Calculated properties

We ran r2SCAN on SiO2 [P-1] and found that its a-axis length is 4.859 Å, its lattice parameter b is 7.318 Å and its cell parameter along the c axis is 7.349 Å.
We ran PBEsol on ZrRuSb [F-43m] and found that its electronic density of states near the Fermi level (within about 0.4 eV) is 1.106 states/eV per atom.
When Sn replacing Pt (SnPt) in α-Pt2Si (site fraction 1/16) is calculated with r2SCAN (remark: doubtful), the substitution energy is 3.30 eV.
When a neutral missing Y atom (VY) (next to 12 Pt and 4 Y) in CaY3Pt8 [P3m1] (36-atom supercell, referenced to the pure elements) is calculated with PET-OMAD-S (machine-learned potential), the formation energy E_f is 2.72 eV.
We ran MS-B86bl on Sc4Pd2CuGa [R-3m] and found that its electronic density of states near the Fermi level (within about 0.4 eV) is 0.603 states/eV per atom.
We ran MS0 on NaZnCdInS4 [Cm] and found that its average volume per atom is 24.4 Å³/atom.
When ordered Ba0.75Sr0.25Po [Pm-3m] is calculated with PBEsol+D3, the calculated band gap is 1.72 eV.
We ran PET-OMat-S (machine-learned potential) on ordered Al0.5Ga0.5P0.25As0.5Sb0.25 [P1] and found that its ΔHf is -0.34 eV/atom.
When post-perovskite MgGeO3 [Cmcm] is calculated with DD-RSH-CAM, the calculated largest gap near EF is 6.483 eV and the calculated HOMO-LUMO energy gap ΔEHL is 6.483 eV. Experimentally, MgGeO3 (Pbca) has an optical gap of 5.68 eV (polycrystal, 295 K, diffuse reflectance).
When Zn replacing Sn (ZnSn) in YRh2Sn [P4/mmm] (site fraction 1/8) is calculated with HSE06, the electronic density of states near the Fermi level (within about 0.4 eV) is 0.367 states/eV per atom.
When Zr replacing Ac (ZrAc) in AcIrH6 [R-3m] (site fraction 1/4) is calculated with OFR2, the net spin magnetization integrated over the cell is 1 μ_B and the largest local spin magnetic moment μ_spin is 0.677 μ_B.
We ran SevenNet-0 (machine-learned potential) on a neutral missing Ge atom (VGe) in Ti2NbGe2 [P4/mbm] (40-atom supercell, referenced to the pure elements) and found that its formation energy E_f is 2.52 eV.
When the (100) surface plane of BaCaCdAsBi [Cmc2_1] (4.6 Å thick film) is calculated with HSE06, the calculated minimum direct band gap is 1.305 eV.
We ran MACE-MPA-0 (machine-learned potential) on S replacing O (SO) in beta-PbO2 (site fraction 1/16) and found that its substitution energy is 1.98 eV.
We ran r2SCAN+SOC on Hf replacing Zr (HfZr) in Zr2PtSi2 [C2/m] (site fraction 1/14) and found that its electronic density of states near the Fermi level (within about 0.4 eV) is 0.504 states/eV per atom.
We ran HSE06 on the (010) surface plane of Sc6Sb5Te [C2/m] (6.2 Å thick film) and found that its calculated band gap is 0.00 eV.
We ran LDA on V6MnIn [Pm-3] and found that its electronic density of states near the Fermi level (within about 0.4 eV) is 1.010 states/eV per atom.
We ran HSE06 on the (100) surface plane of BaFeRhP2 [I-4m2] (3.8 Å thick film) (remark: doubtful) and found that its net magnetization is 0.61 μB/atom.
We ran SOGGA on Pt replacing Ga (PtGa) in Ga2Se2Te [I4_1md] (site fraction 1/16) (remark: doubtful: it includes the strain energy of another functional's geometry) and found that its substitution energy is 2.28 eV.
When Nb6WMo5 [Immm] is calculated with PET-MAD-S 1.6 (machine-learned potential), the compression modulus is 150 GPa.
When Mg replacing Sn (MgSn) in ordered Ti2CGe0.5Sn0.5 [P-6m2] (site fraction 1/4) is calculated with HSE06, the electronic density of states near the Fermi level (within about 0.4 eV) is 0.305 states/eV per atom.
When Pt substituting for Au in Nb3Au2 [I4/mmm] (1 in 10) is calculated with rev-vdW-DF2 (remark: doubtful: it includes the strain energy of another functional's geometry), the substitution energy is -0.63 eV.
We ran HSE06 on the (11-20) surface plane of RbAmO2F2 [R-3m] (8.5 Å thick film) and found that its largest local spin magnetic moment μ_spin is 3.527 μ_B.
When Ti4SnC2Se [P-6m2] is calculated with vdW-DF2, the electronic density of states near the Fermi level (within about 0.4 eV) is 0.464 states/eV per atom.